Calculated properties

CsIO3 (space group Pmn21) | HSE12s | theoretical smallest direct gap: 4.578 eV [observed: CsIO3 (R3m): band gap 4.2 eV (powder)]